Compound & Space group & System & Theory & Remark & Result & observed \\
\hline
monoclinic Sn3S4Se2 & C2/m, monoclinic & ultrathin sheet, 1 layer & r²SCAN+D3(BJ) & - & electron affinity 5.18 eV & - \\
rhombohedral BiNbLi2O6 & R3, rhombohedral & W at the Bi position, 1 in 4 & DFT (PBEsol) & doubtful & substitution energy E_sub -5.85 eV & - \\
tetragonal ReK2I4Cl2 & I4/mmm, tetragonal & - & RPBE & doubtful: it includes the strain energy of another functional's geometry & energy relative to the composition-weighted average of K2ReI6 and K2ReCl6 in their Fm-3m forms 10.33 meV/atom & - \\
wurtzite MgTe(10-10) slab & - & 7.9 Å film & PET-MAD-S 1.6 (machine-learned potential) & - & surface energy per unit area 0.33 J m⁻² & - \\
trigonal LaZnKH6 & P3m1, trigonal & neutral Zn vacancy, 54-atom cell, from the pure elements & PW91 & doubtful: it includes the strain energy of another functional's geometry & ΔEf 3.37 eV & - \\
orthorhombic TiHfN(100) slab & Cmmm, orthorhombic & 13.9 Å film & SevenNet-0 (machine-learned potential) & - & surface energy per unit area 1.73 J m⁻² & - \\
tetragonal V2InYO8 & I-4, tetragonal & - & HSEsol & doubtful: it includes the strain energy of another functional's geometry & energy relative to the composition-weighted average of YVO4 and InVO4 in their I41/a forms 7.471 meV/atom & - \\
monoclinic YLiO2(010) slab & P2_1/c, monoclinic & 12.2 Å film & DFT (PBEsol) & - & mean nearest-neighbor separation 1.963 angstrom; vertical distance between the film's topmost and bottommost nuclei 10.37 angstrom; minimum nearest-neighbour distance 1.828 angstrom & - \\
LiAlO2 & P41212 & - & DFT (PBEsol) & - & volume per atom 10.5 Å3/atom & volume = 10.43 Å³/atom (345 K, diffraction) \\
monoclinic CdSbS2Br & C2/m, monoclinic & Se at the Br position, 25% Se & DFT-LDA & - & total magnetic moment per cell 0.998 Bohr magnetons; highest spin magnetic moment among all atomic sites 0.303 Bohr magnetons & - \\
CoNiCu & Imm2 & (100) surface, 3.7 Å film & DFT (PBEsol) & - & work function 4.52 eV & - \\
hexagonal Ga2CuInO4 & P-6m2, hexagonal & P at the O position (next to 1 Cu and 3 Ga), 1 in 16 & r2SCAN meta-GGA & - & total magnetic moment per cell 1 Bohr magnetons; highest spin magnetic moment among all atomic sites 0.248 Bohr magnetons & - \\
rhombohedral HgZnTe2(11-20) slab & R3m, rhombohedral & 9.0 Å film & DFT (PBE) & - & mean nearest-neighbor separation 2.686 angstrom; vertical distance between the film's topmost and bottommost nuclei 7.614 angstrom; minimum nearest-neighbour distance 2.628 angstrom & - \\
γ-CuTi(001) slab & - & 5.9 Å film & DFT (PBE) & - & mean nearest-neighbor separation 2.589 angstrom; vertical distance between the film's topmost and bottommost nuclei 4.116 angstrom; minimum nearest-neighbour distance 2.556 angstrom & - \\
HfO2 & P42/nmc & - & RPBE & - & volume per atom 11.7 Å3/atom & HfO2 (P21/c): volume = 11.53 Å³/atom (diffraction) \\
Pb2SSe & P2/m & - & PBE0@PBE & - & computed minimum direct band gap 1.150 eV & PbS0.5Se0.5 (alloy, Fm-3m): band gap = 0.33 eV (300 K) \\
α-IrNa2O3 & - & Al at the Ir position, 25% Al & DFT (PBEsol) & doubtful & electronic density of states near the Fermi level (within about 0.4 eV) 0.443 states/eV per atom; degree of spin polarisation around EF -29.60 %; total magnetic moment per cell 3.118 Bohr magnetons & - \\
WGe2 & I4/mmm & (001) surface, 16.6 Å film & DFT (PBE) & - & mean nearest-neighbor separation 2.699 angstrom; vertical distance between the film's topmost and bottommost nuclei 15.25 angstrom; minimum nearest-neighbour distance 2.677 angstrom & - \\
monoclinic WTaGe2Si2(100) slab & C2/m, monoclinic & 8.2 Å film & DFT (PBE) & - & surface energy per unit area 1.66 J m⁻² & - \\
CaNiPI & R3m & sheet, 3 layers & DFT-LDA & - & electronic density of states near the Fermi level (within about 0.2 eV) 0.837 states/eV per atom; highest spin magnetic moment among all atomic sites 0.000 Bohr magnetons & - \\
NaBiF4 & R-3m & Zn substituting for Bi, 1 in 4 & BLYP & doubtful: it includes the strain energy of another functional's geometry & substitution energy E_sub 2.42 eV & - \\
tetragonal CuZrSiP & P4/nmm, tetragonal & - & DFT-LDA & - & computed band gap Eg 0.00 eV & - \\
rhombohedral LaNaO2(11-20) slab & R-3m, rhombohedral & 5.4 Å film & DFT-LDA & - & surface energy per unit area 1.35 J m⁻² & - \\
tetragonal Sn2CdBeP4 & I-4, tetragonal & Ga at the Sn position (site 1 of 2), 1 in 8 & r2SCAN meta-GGA & - & unit cell dimension a 5.594 angstrom; c-axis lattice parameter 11.33 angstrom; mean dopant-site bond length (CN = 4) 2.374 angstrom; relative change in volume per atom -1.688 % & - \\